RaCa₂Y₆O₁₂ (radium calcium yttrium oxide) [P-6, hexagonal]; r²SCAN; volume 14.7 Å³/atom
Sc₄Bi₃Se (scandium bismuth selenide) [Cmmm, orthorhombic]; r²SCAN; volume 25.5 Å³/atom
SrHfO3 [Pnma]; r2SCAN+rVV10; volume 13.5 Å³/atom
CoOs3 [I4/mmm]; r²SCAN; volume 13.8 Å³/atom
intermetallic LaMg₄Pd [Pmma, orthorhombic]; r²SCAN; volume 23.7 Å³/atom
BaY2O4 [Pnma]; r2SCANh; volume 15.5 Å³/atom
GaTe [R-3m]; HSE06+D3; volume 28.8 Å³/atom; vs expt.: GaTe (C2/m): volume = 29.94 Å³/atom (diffraction)
double perovskite LiLa₂OsO₆; r²SCAN; volume 12.4 Å³/atom
Hg₂P₃Cl [C2/c, monoclinic]; r2SCAN+rVV10; volume 21.9 Å³/atom
intermetallic MgZr₅Ru₆ [Immm, orthorhombic]; r²SCAN; volume 16.9 Å³/atom
arsenious oxide [Fd-3m, cubic]; HSE06; volume 20.0 Å³/atom; vs expt.: volume = 16.98 Å³/atom (diffraction)
L12 trititanium aluminide; r²SCAN; volume 16.6 Å³/atom; vs expt.: Ti3Al (P63/mmc): volume = 16.72 Å³/atom (300 K, diffraction)